Cd4Zn3SeTe6 (R3m), neutral Te antisite on the Cd site (Te_Cd) (site 1 of 4), calculated in a cell of 42 atoms
functional: hybrid DFT (HSE06)
computed maximum gap around the Fermi energy: 1.077 eV
computed energy gap between occupied and unoccupied states: 1.077 eV

BaMgAsH (P4/nmm), neutral As vacancy defect (v_As), calculated in a cell of 32 atoms
functional: hybrid DFT (HSE06)
computed maximum gap around the Fermi energy: 0.903 eV
computed energy gap between occupied and unoccupied states: 0.000 eV
total spin magnetic moment of the cell: 1 μ_B
maximum spin magnetic moment on a single atom: 0.023 μ_B

alpha-V2O5 (Pmmn), Re substituting for V, 1 in 8
functional: hybrid DFT (HSE06)
remark: doubtful
computed maximum gap around the Fermi energy: 1.587 eV
expt.: undoped V2O5 (Pmmn): optical gap 2.31 eV (powder, diffuse reflectance)

Na4Ag2SbBi (Amm2)
functional: DFT (r2SCAN)
computed maximum gap around the Fermi energy: 0.840 eV
computed energy gap between occupied and unoccupied states: 0.840 eV

ordered ZnS0.125Se0.125Te0.75 (Pmm2), neutral Te self-interstitial (Te_i), calculated in a cell of 32 atoms
functional: LMBJ
computed maximum gap around the Fermi energy: 2.267 eV
computed energy gap between occupied and unoccupied states: 2.267 eV

KCrS2O8 (P-3), Cl on the O site (Cl_O) (4-fold site), 1 out of 24
functional: DD-r2SCANH
computed maximum gap around the Fermi energy: 3.971 eV
computed energy gap between occupied and unoccupied states: 3.971 eV
total spin magnetic moment of the cell: 10 μ_B
maximum spin magnetic moment on a single atom: 2.643 μ_B

Y3MoO6 (R-3)
functional: HISS
computed maximum gap around the Fermi energy: 3.871 eV
computed energy gap between occupied and unoccupied states: 3.871 eV
maximum spin magnetic moment on a single atom: 2.052 μ_B

hexagonal YGaO3 (P6_3cm), Sc on the Y site (Sc_Y) (site 1 of 2), 1 out of 6
functional: hybrid DFT (HSE06)
computed maximum gap around the Fermi energy: 4.783 eV
computed energy gap between occupied and unoccupied states: 4.783 eV

CaGeO3 perovskite (Pnma), P substituting for O (4-fold site), 1 in 24
functional: hybrid DFT (HSE06)
computed maximum gap around the Fermi energy: 2.196 eV
computed energy gap between occupied and unoccupied states: 2.196 eV
total spin magnetic moment of the cell: 1 μ_B
maximum spin magnetic moment on a single atom: 0.430 μ_B

HfV2MoO10 (Pmn2_1), Nb on the vanadium site (Nb_V) (site 2 of 2), 1 out of 4
functional: hybrid DFT (HSE06)
computed maximum gap around the Fermi energy: 3.573 eV
computed energy gap between occupied and unoccupied states: 3.573 eV

In4AlPAs4 (Cm)
functional: HSE06@PBE
computed maximum gap around the Fermi energy: 0.937 eV
computed energy gap between occupied and unoccupied states: 0.937 eV

Sn2BiSb3Te8 (Cm), neutral Sn antisite on the Te site (Sn_Te) (site 7 of 8), calculated in a cell of 42 atoms
functional: DD-RSH-CAM
computed maximum gap around the Fermi energy: 0.315 eV

NaCaVO4 (Cmcm), Zr on the vanadium site (Zr_V), 1 out of 4
functional: DD-RSH-CAM
remark: doubtful: the run may have ended in a false, metastable or unconverged electronic or spin state
computed maximum gap around the Fermi energy: 4.093 eV
computed energy gap between occupied and unoccupied states: 0.000 eV
maximum spin magnetic moment on a single atom: 0.464 μ_B

Cs2SnCl2At2 (I4/mmm)
functional: DFT-PBEsol
computed maximum gap around the Fermi energy: 1.314 eV
computed energy gap between occupied and unoccupied states: 1.314 eV

HgGaSbTe (R3m), Se substituting for Te, 25% Se
functional: hybrid DFT (HSE06)
computed maximum gap around the Fermi energy: 0.253 eV
computed energy gap between occupied and unoccupied states: 0.253 eV

CdZnGeO4 (I2_12_12_1), Sn on the Ge site (Sn_Ge), 1 out of 4
functional: HSEsol
computed maximum gap around the Fermi energy: 2.919 eV
computed energy gap between occupied and unoccupied states: 2.919 eV

ordered GaSe0.5S0.5 (Pmn2_1)
functional: SG4
computed maximum gap around the Fermi energy: 1.238 eV
computed energy gap between occupied and unoccupied states: 1.238 eV

chalcopyrite AgAlSe2
functional: AM05
computed maximum gap around the Fermi energy: 1.205 eV
computed energy gap between occupied and unoccupied states: 1.205 eV
expt.: band gap 2.55 eV

MgCu2SiS3Se (Cm)
functional: HSEsol
computed maximum gap around the Fermi energy: 2.711 eV
computed energy gap between occupied and unoccupied states: 2.711 eV

AgAlO2 (P6_3/mmc), Cu on the Ag site (Cu_Ag), 1 out of 8
functional: GW (G0W0 from r2SCAN)
computed maximum gap around the Fermi energy: 2.540 eV
computed energy gap between occupied and unoccupied states: 2.540 eV
expt.: undoped AgAlO2 (orthorhombic β, Pna21): band gap 2.95 eV

ZrTi2GeO8 (Cm)
functional: WC
computed maximum gap around the Fermi energy: 2.561 eV
computed energy gap between occupied and unoccupied states: 2.561 eV

Sr2CaPbSe4 (P2/m)
functional: DFT (LDA)
computed maximum gap around the Fermi energy: 2.221 eV
computed energy gap between occupied and unoccupied states: 2.221 eV

ordered Cd0.625Zn0.375Se (P3m1), neutral Zn self-interstitial (Zn_i), calculated in a cell of 48 atoms
functional: hybrid DFT (HSE06)
computed maximum gap around the Fermi energy: 0.852 eV
computed energy gap between occupied and unoccupied states: 0.654 eV

Li3RuO4 (P2/c), Cl on the O site (Cl_O) (next to 5 Li and 1 Ru), 1 out of 16
functional: GW (G0W0 from r2SCAN)
computed maximum gap around the Fermi energy: 1.858 eV
computed energy gap between occupied and unoccupied states: 1.858 eV